We ran CHGNet 0.3.0 (machine-learned potential) on ScBi2FeO6 (R3, no. 146) (20 GPa) and found that its average volume per atom is 11.6 Å3/atom.

We ran GGA-PBEsol on R8 Si (R-3, no. 148) and found that its average volume per atom is 17.8 Å3/atom. In the lab, Si (Fd-3m) shows a volume of 20.02 Å³/atom (diffraction).

We ran SevenNet-0 (machine-learned potential) on Cd3In2GeO8 (Cm, no. 8) and found that its average volume per atom is 14.2 Å3/atom.

When ZrO2 (P4_2/nmc, no. 137) is calculated with RPBE, the average volume per atom is 11.9 Å3/atom. As measured, it has a volume of 11.16 Å³/atom (diffraction).

We ran GGA-PBEsol on HgCd3S4 (Pm) (at 4.5 GPa) and found that its average volume per atom is 23.5 Å3/atom.

When SiC (Pmma, no. 51) is calculated with RPBE, the average volume per atom is 11.0 Å3/atom. In experiments on SiC (R3m), the volume is 10.35 Å³/atom (diffraction).

When ScZr2C3 (I4/mmm, no. 139) (+1.5% (110) biaxial strain) is calculated with BLYP, the average volume per atom is 13.8 Å3/atom.

When V3B4 (Immm) is calculated with optB88-vdW, the average volume per atom is 8.5 Å3/atom. In the lab, V3B4 (Immm) shows a volume of 8.62 Å³/atom (295 K, diffraction).

We ran GGA-PBEsol on Ta5NbC6 (Pmmm, no. 47) (+1.5% (001) biaxial strain) and found that its average volume per atom is 11.2 Å3/atom.

We ran PBE+D3(BJ) on GaAlSb2 (R3m, no. 160) and found that its average volume per atom is 29.3 Å3/atom.

We ran rVV10 on MnSbS3 (R-3) (-1.6% biaxial strain in the (0001) plane) and found that its average volume per atom is 20.8 Å3/atom.

When wurtzite InSb (+1.6% uniaxial strain parallel to [1-100]) is calculated with GGA-PBE, the average volume per atom is 36.4 Å3/atom. In the lab, unstrained InSb (F-43m) shows a volume of 34.12 Å³/atom (diffraction).